[r2SCAN] tetragonal cuprous oxide [I4_1/amd, #141]: volume = 11.6 Å³/atom [experimental value: Cu2O (Pn-3m): volume = 12.96 Å³/atom (diffraction)]
[HSE06] MgSnP2 [Pna21]: volume = 25.0 Å³/atom
[r2SCAN] monoclinic PtCo3 [P2_1/m, #11]: volume = 12.1 Å³/atom
[r2SCAN] wolframite indium tantalate [P2/c, #13]: volume = 12.1 Å³/atom [experimental value: volume = 11.98 Å³/atom (diffraction)]
[HSEsol] triclinic InCd8Ag15Si8Se24S8 [P1, #1]: volume = 24.1 Å³/atom
[r2SCAN+rVV10] tetragonal CdCu2SiS4 [I-42m, #121]: volume = 18.8 Å³/atom [experimental value: CdCu2SiS4 (Pmn21): volume = 19.24 Å³/atom (diffraction)]
[r2SCAN] hexagonal Ir4Co [P6_3/mmc, #194]: volume = 13.7 Å³/atom
[r2SCAN+U] triclinic V4Ta4CuSr7O24 [P1, #1]: volume = 12.4 Å³/atom